Computed values

Calculations on GeSi$_{3}$O$_{8}$ (P3$_{2}$21) with HSE06 yield a magnetization M of 0.0 Bohr magnetons per atom.
Calculations on CaZn(CO$_{3}$)$_{2}$ (R-3) with r2SCAN yield a maximum directional lattice thermal conductivity at 300 K from the Boltzmann transport equation with r2SCAN of 4.52 W/m-K.
With HSE06, we obtain for hexagonal molybdenum(IV) telluride a computed smallest valence-to-conduction band separation at the same k-point of 1.43 eV and a bandgap calculated with spin–orbit coupling (SOC) of 1.06 eV. When it is measured, the smallest direct gap is 1.06 eV (roughly, as the A exciton's energy, at an unstated temperature, by spectroscopic ellipsometry, on exfoliated multilayer flakes) and the band gap is 1.0 eV (2H, indirect, bulk).
With r2SCAN+rVV10, we obtain for Sc$_{2}$SiSe (I4$_{1}$/amd) (temperature: 300, grain: 20) (remark: without scattering by electrons; metallic, and in good metals electrons carry most of the heat; the lattice part leaves out scattering by electrons, so may be too high) a maximum directional lattice thermal conductivity at 300 K from the Boltzmann transport equation with r2SCAN of 26.50 W/m-K, a κ$_{L}$ (avg., isotopically pure, 300 K, r2SCAN-BTE) of 25.23 W/m-K, a lattice thermal conductivity κ$_{a}$ at 300 K from r2SCAN BTE calculations of 26.50 W/m-K, a component of the lattice thermal conductivity tensor along b at 300 K (DFT-r2SCAN, BTE) of 26.50 W/m-K and a lattice thermal conductivity along [001] at 300 K obtained by solving the BTE with r2SCAN force constants of 18.37 W/m-K.
With r2SCAN, we obtain for Ca2ZnN2 (I4/mmm) a Debye velocity v$_{D}$ of 4.04 km s⁻¹, a max. P-wave velocity V$_{P}$ over all directions of 8.17 km s⁻¹, a slowest speed of sound in any crystal direction of 2.87 km s⁻¹, a polycrystalline specific acoustic impedance ρv_L of 23.6 MRayl and a Cahill minimum thermal conductivity κ$_{min}$ at 300 K of 1.04 W/m-K.
Calculations on the (001) face of Hf$_{4}$TiC$_{5}$ (I4/m) with r2SCAN yield a surface energy of 1.8 J m-2.
Calculations on Ti$_{3}$ZnN (Cmcm) with r2SCAN with the coupling to phonons yield a Sommerfeld coefficient γ (r2SCAN, SOC-corrected where applicable) of 10.84 mJ/(mol K²).
With Boltzmann equation in r2SCAN, we obtain for thallium tin triiodide (Cmcm) an average relative linewidth ⟨Γ/ω⟩ at 300 K from the r2SCAN phonon Boltzmann equation of 24.70 %.